[r2SCAN+rVV10] Zn4Si2O7(OH)2·H2O (Imm2): cell volume per atom = 11 Å³ per atom [experiment: volume 11.53 Å³/atom (diffraction)]
[DFT-HSE06] Zr₄MgO₉ (C2/m, #12): calculated bandgap energy = 5.3 eV
[DFT-r2SCAN] SmLiS₂ (R3̄m, #166): theoretical density = 4.28 g/cm³, E_hull (compound itself excluded from the hull) = -10 meV atom⁻¹
[DFT-r2SCAN] Nb₃ZrC₄ (R3̄m, #166): theoretical density = 7.44 g/cm³, E_hull (compound itself excluded from the hull) = 9 meV atom⁻¹, atomization energy per atom = 7.66 eV per atom, N(EF) = 0.34 per eV per atom
[r2SCAN+rVV10] ScHgCsTe₃ (Cmcm, #63): elastic shear modulus = 16 GPa, modulus of elasticity in tension = 39 GPa
[DFT-r2SCAN] Rh₂NiCr (P4/mmm, #123), (111) slab: surface energy σ = 2.1 J m-2
[DFT-r2SCAN] CuAl2O4 (Fd-3m), (311) surface (remark: may be polar): surface energy σ = 1.6 J m-2
[DFT-r2SCAN] L10 PdZn (P4/mmm): average energy of a set of vacancies = 1.03 eV
[r2SCAN+rVV10] AlIn₇P₈ (F4̄3m, #216), interstitial B (remark: may include the filling of a band): Eb of one added B atom = -3.84 eV
[DFT-r2SCAN] γ-Nb₄N₃ (I4/mmm, #139), neutral N vacancy defect, N-rich: formation enthalpy = 2.5 eV
[DFT-r2SCAN] Fe₂ThGe₂ (I4/mmm, #139): cell volume per atom = 18 Å³ per atom
[DFT-r2SCAN] Zr₂Hf₃Sc (P6̄2m, #189), (112̄2) slab: surface energy σ = 1.9 J m-2
[DFT-r2SCAN] CrHg₇Cs₈H₈F₄₈ (Cm, #8), (111) slab: surface energy σ = 0.1 J m-2
[DFT-r2SCAN] V₂CP MAX phase (P6₃/mmc, #194): elastic shear modulus = 163 GPa, modulus of elasticity in tension = 399 GPa
[r2SCAN+rVV10] ZnBaOTe (P6₃mc, #186): cell volume per atom = 25 Å³ per atom
[r2SCAN+rVV10] β-CsBiS2 (P21/c): elongation ratio of the Wulff shape = 1.08, flatness of the Wulff polyhedron = 1.19, percentage of total facet area from the dominant form in the equilibrium morphology = 24 %, ⟨γ⟩_Wulff = 0.33 J m-2, nanoparticle formation energy (size 5 nm) = -0.818 eV per atom, degree of sphericity of the equilibrium crystal habit = 0.94
[DFT-r2SCAN] WTi₄C₅ (R3̄m, #166): elastic shear modulus = 214 GPa, modulus of elasticity in tension = 514 GPa
[DFT-r2SCAN] ZnPdSc (P6̄2m, #189): elastic shear modulus = 24 GPa, modulus of elasticity in tension = 66 GPa
[r2SCAN+rVV10] cristobalite-like GeSe₂ (I4̄2d, #122), (110) slab: surface energy σ = 0.5 J m-2
[r2SCAN+U] NiKIO₆ (P312, #149), (112̄0) slab, no spin: surface energy σ = 0.9 J m-2
[HSE06 with spin-orbit coupling where it matters, at 300 K] Al₂InP₃ (Cc, #9): density of states effective mass of holes calculated with the HSE06 hybrid functional = 1.06 m_0
[HSE06 (on a learned potential's structures, which DFT didn't relax again where its forces were small, with any size correction from that potential's own relaxations, and in HSE06's lattice)] LuVO4 (Cmcm), ion: Cu, by: interstitial, directions: 1: Em (Cu_i, lowest-barrier path, HSE06) = 1.022 eV
[DFT-r2SCAN] clinopyroxene ZnSiO₃ (C2/c, #15), (110) slab: surface energy σ = 1.0 J m-2
[an optimally tuned hybrid with spin-orbit coupling] ZrAg₂TeO₆ (R3̄, #148): calculated bandgap energy = 5.1 eV
[DFT-r2SCAN] Cu₂Pt₅Y₃ (P4/mbm, #127), (201) slab: surface energy σ = 1.5 J m-2
[r2SCAN+rVV10, against HSE06's band edges] AgMg2GaTe4 (I-42m), interstitial Na: donor ionisation energy (EC − ED) = 0.45 eV, depth of the defect's deepest level from the nearer band edge = 0.45 eV
[the study of adsorption in HSE06 (starting from r2SCAN's structures)] Na3Pd20P6 (Fm-3m), (111) surface: ΔE_H* (HSE06) = -0.53 eV, ΔE_S* (HSE06) = -1.271 eV, difference in adsorption energies (H minus S) at the HSE06 level = 0.74 eV
[r2SCAN+rVV10] RbSbF₆ (R3̄, #148): formation enthalpy = -2.8 eV per atom
[RPBE] IrMo₃Ta₄ (Im3̄m, #229), (110) slab, slab: large: adsorption energy of atomic hydrogen at the GGA-RPBE level = -0.818 eV
[DFT-r2SCAN] MoTi₄C₅ (P6₃/mmc, #194), (101̄0) slab: surface energy σ = 3.2 J m-2
[the study of a defect (r2SCAN, against HSE06's band edges)] MgB₉N (R3̄m, #166), N-site C: formation energy of the defect with the Fermi level at mid-gap, under growth conditions that favour it = 0.22 eV
[DFT-r2SCAN] AgYbGe (P6̄2m, #189), (202̄1) slab: surface energy σ = 1.1 J m-2